{"formula": "Ca₂NiSi₃", "sg": "P6̄2m", "xc": "PET-OMat-S (machine-learned potential)", "remark": "without LO-TO splitting", "top zone-centre optical mode [cm-1]": 435}
{"formula": "Mg₂Hg₃ZnS₆", "sg": "P3m1", "xc": "PET-OMat-S (machine-learned potential)", "ΔEf [eV/atom]": -0.65}
{"formula": "H₄MnAs₃NS₆", "sg": "R3", "case": "+2.25% (0001) biaxial strain", "xc": "PET-OMat-S (machine-learned potential)", "total energy per atom referenced to zero strain [meV/atom]": 3.117, "half-trace of the in-plane stress tensor (compression negative) [GPa]": 1.126}
{"formula": "TaC", "sg": "P6₃/mmc", "case": "starting from the NiAs-type structure", "xc": "DFT (LDA)", "volume [A^3/atom]": 11.3, "measured": "TaC (Fm-3m): volume 11.04 Å³/atom (diffraction)"}
{"formula": "SbS₂", "sg": "C2/m", "case": "-1.5% (001) biaxial strain", "xc": "DFT (LDA)", "me* [m_e]": 0.30}
{"formula": "Ti₂TaSn", "sg": "P4₂/mmc", "case": "+2% (001) biaxial strain, out-of-plane dimension fixed", "xc": "hybrid DFT (HSE06)", "DOS within ~0.2 eV of EF [states/eV per atom]": 1.291, "total energy per atom referenced to zero strain [meV/atom]": 13.08, "half-trace of the in-plane stress tensor (compression negative) [GPa]": 5.476}
{"formula": "Co₃AlCu₂", "sg": "Amm2", "xc": "DFT (r2SCAN)", "DOS within ~0.2 eV of EF [states/eV per atom]": 0.630, "spin polarisation near the Fermi level [%]": -51.63, "largest local spin magnetic moment μ_spin [Bohr magnetons]": 1.769}
{"formula": "Cs₂MnF₆", "sg": "P3̄m1", "xc": "DFT (LDA)", "volume [A^3/atom]": 16.1}
{"formula": "Ba₄SSe₃", "sg": "R3̄m", "xc": "hybrid DFT (HSE06)", "me* [m_e]": 0.42}
{"formula": "Al₂B₂P₃N", "sg": "P3m1", "xc": "OFR2", "volume [A^3/atom]": 13.3}
{"formula": "Pd₂NiSn₄", "sg": "C2/m", "xc": "DFT (r2SCAN)", "DOS within ~0.2 eV of EF [states/eV per atom]": 0.377}
{"formula": "LaAu₆Si₂", "sg": "P4/mmm", "case": "+1.6% (001) biaxial strain", "xc": "DFT (r2SCAN)", "DOS within ~0.2 eV of EF [states/eV per atom]": 0.359, "half-trace of the in-plane stress tensor (compression negative) [GPa]": 0.844}
{"formula": "Li3VO4", "sg": "P2/c", "case": "-3% uniaxial strain along [010]", "xc": "DFT (PBEsol)", "computed minimum vertical band gap [eV]": 2.333, "measured": "unstrained Li3VO4 (Pmn21): optical gap 3.87 eV (single crystal, UV-visible transmission edge)"}
{"formula": "Ni₅GaP", "sg": "P4/mmm", "xc": "OFR2", "DOS within ~0.2 eV of EF [states/eV per atom]": 0.177}
{"formula": "Sc₂CrAg", "sg": "P4/mmm", "xc": "vdW-DF-cx", "DOS within ~0.2 eV of EF [states/eV per atom]": 0.897, "average vF [10⁵ m/s]": 2.829, "spin polarisation near the Fermi level [%]": -43.77, "largest local spin magnetic moment μ_spin [Bohr magnetons]": 2.251}
{"formula": "CuNb₁₃O₃₃", "sg": "C2/m", "xc": "rSCAN", "computed band-gap energy [eV]": 1.09}
{"formula": "BaLuCuFeO₅", "sg": "P4mm", "case": "uniaxially strained by +1.5% along [110]", "xc": "r²SCAN+rVV10", "remark": "not the ground state", "DOS within ~0.2 eV of EF [states/eV per atom]": 0.114, "spin polarisation near the Fermi level [%]": 33.16, "largest local spin magnetic moment μ_spin [Bohr magnetons]": 3.986}
{"formula": "HfTi₂Si₃", "sg": "P1̄", "xc": "DFT (LDA)", "remark": "doubtful: it includes the strain energy of another functional's geometry", "ΔEf [eV/atom]": -0.84}
{"formula": "W₃Sn", "sg": "Pm3̄n", "xc": "DFT (r2SCAN)", "D_calc [g/cc]": 16.61, "average nearest-neighbor distance ⟨dNN⟩ [Å]": 2.634, "cell parameter a [Å]": 5.118, "avg. NN distance at the Sn site (12 neighbors) [Å]": 2.861}
{"formula": "ZrMn₂Ga₃", "sg": "P4/mmm", "xc": "PBEsol+DMFT", "largest persistent d-electron local moment in the paramagnet [Bohr magnetons]": 2.623, "maximum instantaneous local moment of a d shell [Bohr magnetons]": 3.004}
{"formula": "C₃₂H₃₀O₈S₂", "sg": "P1̄", "xc": "HISS", "remark": "doubtful: the k-points may have missed a band edge, or a crossing of bands", "hole eff. mass (directional harmonic avg.) [m_e]": 5.580}
{"formula": "Cs₄TaV₃N₈", "sg": "P4̄m2", "case": "in the Cs₄TaNb₃N₈ lattice", "xc": "hybrid DFT (HSE06)", "computed minimum vertical band gap [eV]": 1.293}
{"formula": "C₁₁H₇N", "sg": "P2₁", "xc": "N12-SX", "computed band-gap energy [eV]": 3.49}
{"formula": "NbCo₄Ti₅", "sg": "P4/mmm", "xc": "DFT (r2SCAN)", "DOS within ~0.2 eV of EF [states/eV per atom]": 0.678, "spin polarisation near the Fermi level [%]": 33.50, "largest local spin magnetic moment μ_spin [Bohr magnetons]": 1.371}
{"formula": "Ga2PAs", "sg": "Cm", "case": "+2% biaxial strain in the (010) plane", "xc": "DFT (r2SCAN)", "computed minimum vertical band gap [eV]": 1.181, "measured": "GaP0.5As0.5 (alloy, F-43m): smallest direct gap 2.04 eV (polycrystal, 1e+17 carriers per cm³, 300 K, electroreflectance)"}
{"formula": "SbGaO₂Se", "sg": "P4mm", "case": "-0.75% (001) biaxial strain", "xc": "hybrid DFT (HSE06)", "out-of-plane strain ε⊥ for the (001) orientation [%]": 0.591}
{"formula": "Cd₄HgZnTe₆", "sg": "P3m1", "xc": "DFT (PBEsol)", "remark": "without LO-TO splitting", "top zone-centre optical mode [cm-1]": 182}
{"formula": "C₂₄H₂₀ClNO₂S₂", "sg": "P1̄", "xc": "vdW-DF-cx", "remark": "doubtful", "me* [m_e]": 6.47}
{"formula": "Li2Al2SeS3", "sg": "Amm2", "case": "P1 order with 50% unlike pairs", "xc": "BLYP", "remark": "doubtful", "hole eff. mass (directional harmonic avg.) [m_e]": 1.484}
{"formula": "Ca₂PdAu₃In₂", "sg": "P3m1", "xc": "hybrid DFT (HSE06)", "computed band-gap energy [eV]": 0.00}
{"formula": "HfNbCoSi₂", "sg": "C2/m", "case": "+3% (010) biaxial strain", "xc": "DFT (r2SCAN)", "maximum first-shell Si–neighbour separation r_max [Å]": 2.873, "out-of-plane strain ε⊥ for the (010) orientation [%]": -2.974}
{"formula": "Ge-III", "case": "-1.5% (100) biaxial strain", "xc": "PET-OMat-S (machine-learned potential)", "total energy per atom referenced to zero strain [meV/atom]": 3.574, "half-trace of the in-plane stress tensor (compression negative) [GPa]": -1.867}